* ordered Cd0.25Hg0.75S in P-43m, +1.5% biaxial strain in the (110) plane: r2SCANh calculated lowest direct bandgap 0.632 eV
* Al3FeGa3Zn2 in P-62m: PBEsol+DMFT maximum long-time d-shell magnetic moment in the paramagnetic phase 0.227 μ_B, largest unscreened (instantaneous) d-shell local moment 1.635 μ_B, quasiparticle mass renormalisation 1.140
* Co3CuSn4 in P3m1: r2SCAN+rVV10 volume 19.4 Å³/atom
* Sr3Al2O6 in I4/mmm, +1.2% biaxial strain in the (100) plane: PBEsol+D3(BJ) CBM effective mass 0.53 mₑ
* Pb2GeS3 in Amm2: r²SCAN volume 24.4 Å³/atom
* C6H28N6S6Ge2 in P-1, on the lattice of C6H28N6S6Sn2: r²SCAN (remark: doubtful: the cell isn't fully relaxed) wavenumber of the lowest-lying optical phonon at the Brillouin zone centre (negative if imaginary) 43.53 cm⁻¹
* As2La2Pd in P63/mmc: r2SCAN-L volume 25.4 Å³/atom
* B4VW in Pmmm, +2% uniaxial strain along [100], other dimensions held: r2SCAN+SOC calculated electronic band gap 0.00 eV
* F6ReSr in R-3m: PBEsol (remark: doubtful: two programs disagree under PBEsol) CBM effective mass 4.35 mₑ
* ordered PbSi0.25Ge0.75 in Pmm2: SevenNet-l3i5 (machine-learned potential) (remark: doubtful: it relaxed to a cell whose proportions differ from the given one's by over 8%; without LO-TO splitting) highest optical phonon frequency at Γ 357 cm⁻¹
* AlAs2In2Sb in P-3m1: PET-OMAD-S (machine-learned potential) enthalpy of formation -0.08 eV per atom
* sodium iron trifluoride in Cmcm, -1% uniaxial strain along [010]: PBEsol net spin moment 0.80 Bohr magnetons per atom
* kesterite Ag2S4SiZn, -1.5% biaxial strain in the (001) plane: r2SCANh calculated electronic band gap 2.78 eV; vs experimental value: unstrained Ag2S4SiZn (Pc): optical gap 3.28 eV (at an unstated temperature, by diffuse reflectance spectroscopy)
* BIn4P5 in I-4m2: PBEsol Voigt–Reuss–Hill shear modulus 34.65 GPa, VRH Young's modulus 90.27 GPa, elastic modulus C11 124.7 GPa, elastic modulus C12 37.63 GPa, elastic modulus C13 60.15 GPa
* C12H16Cl4N2O6Pt in P-1: HSE06+D3(BJ) calculated electronic band gap 2.61 eV
* Ag2GeHgSe4 in Pmn21: r²SCAN volume 26.6 Å³/atom